First-principles data

1. CuCo3 (space group Cmmm): RPBE calculated band gap 0.00 eV
2. Fe3Co2Ni (space group P2/m), +2% biaxial strain in the (100) plane: MEAM (force field) energy relative to the unstrained cell 9.976 meV/atom, mean in-plane stress, positive in tension 6.590 GPa
3. Ba4 O15 Pb1 Ti5 (space group P4/mmm): rSCAN calculated band gap 2.07 eV
4. Al3PAsSb (space group Imm2): DFT-PBEsol bulk modulus 69 GPa
5. Au6BSi2 (space group P-62m): PET-OMat-S (machine-learned potential) (remark: without LO-TO splitting) highest zone-center phonon frequency 439 cm⁻¹
6. CaAl2Si2-type BaCd$_{2}$As$_{2}$ (space group P-3m1): vdW-DF bulk modulus 40 GPa
7. HfZr2N3 (space group I4/mmm), -1% biaxial strain in the (100) plane: DFT-PBEsol density of states within about 0.2 eV of the Fermi level 0.302 states/eV per atom, energy relative to the unstrained cell 4.064 meV/atom, mean in-plane stress, positive in tension -5.561 GPa
8. LiPt (space group P-6m2): DFT-r2SCAN volume 13.7 Å³ per atom [experimental value: volume = 13.62 Å³/atom (diffraction)]
9. Ce1 Ni1 Sn1 (space group Pnma), orthorhombic Pna2_1 symmetry before relaxation: DFT (LDA) (remark: doubtful: it includes the strain energy of another functional's geometry) energy relative to the P63/mmc structure -71.03 meV/atom
10. ZrTa3Si8 (space group Amm2): SevenNet-l3i5 (machine-learned potential) (remark: without LO-TO splitting) highest zone-center phonon frequency 384 cm⁻¹
11. NaCl-type HgS: DFT-PBE density of states within about 0.2 eV of the Fermi level 0.443 states/eV per atom, mean Fermi velocity 5.085 10⁵ m/s
12. C, isolated sheet, uniaxially strained by +3% along a shortest lattice vector: DFT-PBE lowest optical phonon at the zone centre (negative if imaginary) 870.4 cm⁻¹
13. Al3 Ga3 O12 W1 (space group R3): optB86b-vdW volume 9.7 Å³ per atom
14. C5 Si4 Sn1 (space group I-4m2): DFT-PBEsol mean electron effective mass 0.29 electron masses
15. Al1 B1 N1 Sb1 (space group Pmm2): rev-vdW-DF2 density of states within about 0.2 eV of the Fermi level 0.244 states/eV per atom
16. Sn3GeS8 (space group P2/m): PBE+D3 mean electron effective mass 0.54 electron masses
17. HfSn3S8 (space group P-4m2): r2SCAN+D3(BJ) calculated band gap 0.00 eV
18. L10 NiFe (space group P4/mmm), +1.6% uniaxial strain along [001]: DFT-PBE density of states within about 0.2 eV of the Fermi level 0.647 states/eV per atom, mean Fermi velocity 4.669 10⁵ m/s, spin polarisation near the Fermi level -41.58 %, largest spin moment on one atom 2.635 μB, energy relative to the unstrained cell 1.604 meV/atom, uniaxial stress, positive in tension 3.053 GPa [experimental value: unstrained NiFe (alloy, Fm-3m): ordered moment = 2.6 μB (for Fe, neutron diffuse scattering)]
19. Al1 Ga1 In2 P4 (space group Cm): DFT-r2SCAN volume 22.9 Å³ per atom
20. VSnS4, sheet: DFT-PBEsol net magnetic moment 0.11 μB per atom
21. Al1 Co1 Cu2 (space group Immm), ε$_{biax}$ = +0.75% in the (001) plane: EAM (force field) volume 13.0 Å³ per atom
22. CsTiOSe (space group Pmm2), on the lattice of RbTiOSe: DFT (LDA) density of states within about 0.2 eV of the Fermi level 0.661 states/eV per atom, mean Fermi velocity 2.141 10⁵ m/s, spin polarisation near the Fermi level 56.94 %, largest spin moment on one atom 0.751 μB
23. Ge2 S1 Te1 (space group P4/mmm): PET-OMat-S (machine-learned potential) volume 24.0 Å³ per atom
24. Ga6 Hf1 W1 (space group C2/m): SevenNet-l3i5 (machine-learned potential) shear modulus (Hill average) 20.36 GPa, Young's modulus (Hill average) 57.60 GPa, Poisson's ratio (Hill average) 0.414, longitudinal speed of sound in a polycrystal 3.727 km/s, transverse speed of sound in a polycrystal 1.425 km/s, elastic Debye temperature 190.3 K
25. Al1 Ga1 O3 (space group R3), ε$_{biax}$ = +3% in the (0001) plane: HSE06@PBE calculated band gap 4.96 eV [experimental value: Al1 Ga1 O3 (alloy, R-3c): band gap = 6.45 eV (film, XPS energy-loss onset)]
26. Ge1 Ru4 Si3 (space group R3): MACE-MPA-0 (machine-learned potential) (remark: without LO-TO splitting) highest zone-center phonon frequency 416 cm⁻¹
27. C9 Ge2 Sn3 (space group R3m), under 1 GPa pressure: rev-vdW-DF2 lattice constant a 3.002 Å, lattice constant c 63.93 Å, density 6.086 g/cm³, mean distance to the nearest neighbour 1.816 Å, shortest distance from Ge to its first shell of neighbours 1.891 Å, longest distance from Ge to its first shell of neighbours 1.986 Å
28. SrPbTi2O6 (space group Imm2), on the lattice of BaSrTi2O6: DFT-PBE mean electron effective mass 0.75 electron masses
29. V3Fe3Co2 (space group P-4m2): DFT-PBEsol lattice constant a 4.011 Å, lattice constant c 5.641 Å, density 8.019 g/cm³, mean distance to the nearest neighbour 2.431 Å, shortest distance from Fe to its first shell of neighbours 2.421 Å, longest distance from Fe to its first shell of neighbours 2.463 Å
30. HfNbTi2O8 (space group Cmmm): WC net magnetic moment 0.07 μB per atom
31. Al3 As4 Ga1 (space group Amm2): GW (G0W0 from PBE) calculated band gap 1.92 eV [experimental value: Ga0.25Al0.75As (alloy, F-43m): band gap = 2.0 eV (300 K, indirect, Schottky barrier photoresponse)]
32. Ga1 In5 N6 (space group R3): DFT-r2SCAN (remark: doubtful: the gap is so narrow that the bands may be inverted) mean electron effective mass 0.04 electron masses